ordered SnW<sub>0.5</sub>Mo<sub>0.5</sub>S<sub>4</sub> (#156) was studied in r2SCANh+SOC, where its theoretical band gap equals 0.32 eV.
HgTe (F-43m) (+1% uniaxial strain along [111]) was studied in r2SCAN meta-GGA, where its mean lattice thermal conductivity at 300 K equals 1.257 W/(m K), its lattice thermal conductivity across the c axis at 300 K equals 1.239 W/(m K), its lattice thermal conductivity along the c axis at 300 K equals 1.294 W/(m K) and its mean lattice thermal conductivity at 300 K with a single isotope of each element equals 1.260 W/(m K). When HgTe (F-43m) is measured, the thermal conductivity is 2 W/(m K) (298 K, undoped). When unstrained HgTe (F-43m) is measured, the thermal conductivity is 0.02 W/(cm K). When unstrained HgTe (zincblende, F-43m) is measured, the thermal conductivity is 2.1 W/(m K) (polycrystal, 293 K, lattice part).
Cu3 S3 Ta1 Te1 (#160) (strained +3.38% in shear between [0001] and [1-100]) was studied in GW (G0W0@HSE06), where its theoretical band gap equals 2.72 eV.
rhombohedral LaAlO3 (R-3c) was studied in HSE06+BSE, where its refractive index at 589 nm with excitons equals 2.158. As measured, LaAlO3 (R-3c) has a refractive index of 2 (at 1240 nm, spectroscopic ellipsometry).
Within r2SCAN-L, In1 Mg1 Pt2 (#139) is found to have a density of states within about 0.2 eV of the Fermi level of 0.292 states/eV per atom and a mean Fermi velocity of 8.874 10⁵ m/s.
Within v2-sregTM, B5 In1 P6 (#146) is found to have a mean electron mass of 0.34 electron masses.
Cd6 S1 Se3 Te2 (#5) was studied in HSE06 hybrid DFT, where its density equals 5.463 g/cm³, its mean distance to the nearest neighbour equals 2.657 Å, its lattice constant a equals 6.251 Å, its lattice constant b equals 18.65 Å, its lattice constant c equals 6.251 Å and its β of the conventional cell equals 90.02 °.
C2 Hg1 N2 (#122) was studied in HSE06+D3(BJ), where its theoretical band gap equals 6.16 eV.
Pt1 S6 Zr2 (#164) (uniaxial [1-100] strain of +3%) was studied in rVV10, where its energy relative to the unstrained cell equals 7.841 meV/atom and its uniaxial stress, positive in tension equals 3.854 GPa.
S1 Ti2 (#164) was studied in DFT (PBEsol), where its bulk modulus equals 132 GPa.
Within BEEF-vdW, Mn2 O1 Se1 (#43) (remark: doubtful: it includes the strain energy of another functional's geometry) is found to have an energy of formation of -1.05 eV per atom.
As1 Nb1 Ru1 (#216) was studied in HSE12s, where its theoretical band gap equals 1.11 eV.
Within DFT (PBEsol), Be1 Cd1 S4 Zn2 (#156) is found to have an elastic constant C13 of 47.91 GPa, an elastic constant C33 of 162.9 GPa, an elastic constant C44 of 25.41 GPa, a Poisson's ratio (Hill average) of 0.321, a longitudinal speed of sound in a polycrystal of 5.290 km/s and a transverse speed of sound in a polycrystal of 2.715 km/s.
Ag2 Cd1 S4 Sn1 (#6) was studied in PET-OMAD-S (machine-learned potential), where its energy of formation equals -0.30 eV per atom. In experiments on Ag2 Cd1 S4 Sn1 (phase not stated), the formation enthalpy is -383.3 kJ/mol, or -0.4966 eV/atom (298 K).
Ga1 Li1 Y1 (#194) (at a pressure of 4 GPa) was studied in WC, where its density of states within about 0.2 eV of the Fermi level equals 1.048 states/eV per atom.
C1 In1 N1 Si1 (#156) was studied in DFT (PBEsol), where its volume equals 12.5 Å³ per atom.
Within r2SCAN+SOC, C3 N2 V6 (#12) is found to have a volume of 9.5 Å³ per atom.
Within PBEsol+DMFT, In1 Pd3 (#221) (uniaxial [110] strain of +1.6%) is found to have a theoretical band gap of 0.00 eV.
Within HSE06 hybrid DFT, Al5 Cr1 (#182) (at the lattice parameters of MoAl<sub>5</sub>) is found to have a density of states within about 0.4 eV of the Fermi level of 0.196 states/eV per atom.
Within LAK, Mo1 Zn4 Zr1 (#216) (biaxial ε<sub>∥</sub> = +0.5%, (111) plane) is found to have a density of states within about 0.2 eV of the Fermi level of 0.398 states/eV per atom.
Mg1 O6 Ru1 Sn2 (#12) was studied in DFT-LDA, where its net moment equals 0.04 μB per atom.
Zr2CdC (P63/mmc) (on the lattice of Zr2InC) was studied in optB86b-vdW, where its density of states within about 0.2 eV of the Fermi level equals 0.737 states/eV per atom.
Ag1 I4 Rb2 Tl1 (#10) (at the lattice parameters of Rb<sub>2</sub>KTlI<sub>4</sub>) was studied in SevenNet-0+D3(BJ) (machine-learned potential), where its lowest optical phonon at the zone centre (negative if imaginary) equals -40.33 cm⁻¹.
Within r2SCAN-L, hexagonal titanium diboride (biaxial ε<sub>∥</sub> = +1.2%, (10-10) plane) is found to have a density of states within about 0.2 eV of the Fermi level of 0.145 states/eV per atom, an energy relative to the unstrained cell of 4.407 meV/atom and a mean in-plane stress, positive in tension of 7.227 GPa.
Within TPSS, Pt3 S3 Se2 Te1 (#8) (remark: doubtful: it includes the strain energy of another functional's geometry) is found to have an energy of formation of -0.27 eV per atom.
Within r2SCAN meta-GGA, B2 Ga1 O6 Sr1 (#148) (biaxial ε<sub>∥</sub> = +1%, (0001) plane) is found to have a lowest optical phonon at the zone centre (negative if imaginary) of 126.0 cm⁻¹.
Within PET-MAD-S 1.6 (machine-learned potential), As4 B4 Ga1 Sb1 (#44) is found to have a lowest optical phonon at the zone centre (negative if imaginary) of 85.33 cm⁻¹.
Al1 Ir1 S1 (#31) was studied in r2SCAN meta-GGA, where its energy of formation equals -0.62 eV per atom.
Ir1 Mo2 Rh1 (#123) was studied in BLYP (remark: doubtful: it includes the strain energy of another functional's geometry), where its energy of mixing from MoIr and MoRh in the P4/mmm structure equals -7.755 meV/atom.
Within r2SCAN meta-GGA, Bi1 O8 Sb3 (#5) is found to have a static permittivity of 20.6.
Al2 Cu1 Pt3 Y2 (#156) was studied in DFT-LDA, where its volume equals 17.6 Å³ per atom.
Within r2SCAN+rVV10, Ga1 Hf1 Zr1 (#194) is found to have a density of states within about 0.2 eV of the Fermi level of 0.866 states/eV per atom.